Computed values

Calculations on NbMoTiVSi4 (Pmm2) (2 + 2 superlattice) with DFT-PBEsol yield a formation energy of -0.40 eV per atom.
Calculations on trigonal hafnium molybdenum carbide (HfMoC2) (P-3m1, No. 164) with DFT-PBE yield a density of 10.37 g/cm³, a mean distance to the nearest neighbour of 2.266 Å, a lattice constant a of 3.155 Å, a lattice constant c of 5.544 Å and a mean distance from C to its 6 nearest neighbours of 2.290 Å.
Calculations on hexagonal tantalum carbide (TaC) (P-62m, No. 189) with DFT-PBE yield a volume of 12.2 Å³ per atom. Experiment gives TaC (Fm-3m) a volume of 11.04 Å³/atom (diffraction).
Calculations on a two-dimensional crystal of GST124 (GeSb2Te4) with PBE+D2 (remark: doubtful) yield an electron affinity of 4.15 eV.
With MACE-MPA-0 (machine-learned potential), we obtain for Pd2Fe2CoPtNi2 (Pmmm) (2 + 2 superlattice) a formation energy of -0.08 eV per atom.
With DFT-PBEsol, we obtain for tetragonal ordered Ba0.5Sr0.5Hf0.5Zr0.5O3 (P4/mmm, No. 123) (2 + 2 superlattice) a density of 6.879 g/cm³, a mean distance to the nearest neighbour of 2.236 Å, a lattice constant a of 4.146 Å, a lattice constant c of 16.59 Å, a mean distance from Hf to its 6 nearest neighbours of 2.072 Å and a mean distance from Zr to its 6 nearest neighbours of 2.074 Å.
With DFT-r2SCAN, we obtain for monoclinic zirconium tungsten tin selenide (ZrWSn2Se8) (C2/m, No. 12) a density of states within about 0.4 eV of the Fermi level of 0.415 states/eV per atom.
Calculations on rock-salt aluminum phosphide with DFT (LDA) yield a formation energy of -0.39 eV per atom. Experimentally, AlP (zincblende, F-43m) has a formation enthalpy of -164.4 kJ/mol (298.15 K).
With PBE+D3(BJ), we obtain for a sheet of GaTe (two layers, parallel, Te over Te) a lattice constant a of 4.073 Å, a mean distance to the nearest neighbour of 2.561 Å, a height between the outermost atoms of 14.11 Å and a spacing of the two layers' centres of 9.097 Å.
With DFT (LDA), we obtain for orthorhombic ordered InI0.5Br0.5 (Amm2, No. 38) (1 + 1 superlattice) (remark: doubtful: it includes the strain energy of another functional's geometry) a formation energy of -0.74 eV per atom.
Calculations on fcc palladium with DFT-PBE yield a lattice constant a of 3.941 Å, a density of 11.54 g/cm³, a mean distance to the nearest neighbour of 2.787 Å and a mean distance from Pd to its 12 nearest neighbours of 2.787 Å. In experiments on it, a = 3.89 Å (fcc) and the density is 12.023 g/cm³ (296 K, annealed).
With DFT-r2SCAN, we obtain for trigonal calcium aluminum lead silicide (CaAl2PbSi) (P3m1, No. 156) a density of states within about 0.4 eV of the Fermi level of 0.217 states/eV per atom.
With DFT-PBE, we obtain for orthorhombic In2GaP2As (Imm2, No. 44) an electron effective mass of 0.03 electron masses.
With MACE-MPA-0 (machine-learned potential), we obtain for a two-dimensional crystal of VTeSe (remark: doubtful: it includes the strain energy of another functional's geometry) a formation energy of -0.51 eV per atom.
With DFT-r2SCAN, we obtain for tetragonal ordered InP0.5Sb0.25As0.25 (P-4m2, No. 115) (1 + 1 superlattice) a volume of 28.6 Å³ per atom.
Calculations on a two-dimensional crystal of niobium disulfide (NbS2) (two layers, parallel, S over S) with PBE+D3(BJ) yield a work function of 6.10 eV.
Calculations on a sheet of NbSSe (two layers, parallel, Se over a hollow) with rSCAN yield a density of states within about 0.2 eV of the Fermi level of 0.877 states/eV per atom.
With DFT (LDA), we obtain for a two-dimensional crystal of WSSe (two layers, turned 180°, S over a hollow) a calculated smallest direct gap of 1.201 eV.
With PBEsol+D3(BJ), we obtain for rhombohedral ordered KCl0.5Br0.5 (R-3m, No. 166) a volume of 30.5 Å³ per atom.
With DFT-PBE, we obtain for monoclinic intermetallic MnFeCoNi2 (Pc, No. 7) (2 + 2 superlattice) a density of states within about 0.4 eV of the Fermi level of 1.260 states/eV per atom, a spin polarisation near the Fermi level of -29.62 % and a largest spin moment on one atom of 3.122 μB.
Calculations on trigonal H2Cd2O2BrCl (P3m1, No. 156) (1 + 1 superlattice) with SevenNet-l3i5 (machine-learned potential) yield a bulk modulus of 32 GPa.
With DFT-PBEsol, we obtain for trigonal vanadium chromium molybdenum nitride (VCrMo2N4) (P-3m1, No. 164) (1 + 1 superlattice) (remark: doubtful) a volume of 9.0 Å³ per atom.
With DFT-PBEsol, we obtain for rhombohedral ditantalum nitride (Ta2N) (R-3m, No. 166) a formation energy of -0.86 eV per atom. Measurements on Ta2N (phase not stated) find a formation enthalpy of -65 kcal/mol, or -0.94 eV/atom (298 K).
Calculations on monoclinic SnMgSi2N4 (Cm, No. 8) with DFT-r2SCAN yield a density of 4.423 g/cm³, a mean distance to the nearest neighbour of 1.831 Å, a lattice constant a of 8.622 Å, a lattice constant b of 5.414 Å, a lattice constant c of 4.911 Å and a β of the conventional cell of 123.3 °.